At the DFT-LDA level, cristobalite-type GeO₂ [#92] ((001) in-plane biaxial strain of +2.4%) shows an atomic volume of 14.2 Å^3/atom. As measured, unstrained GeO2 (P42/mnm) has a volume of 9.26 Å³/atom (diffraction).
At the DFT (PBEsol) level, NiAs-type CrSb (magnetic ordering: ferromagnetic) shows an atomic volume of 19.3 Å^3/atom. When CrSb (P63/mmc) is measured, the volume is 19.88 Å³/atom (diffraction).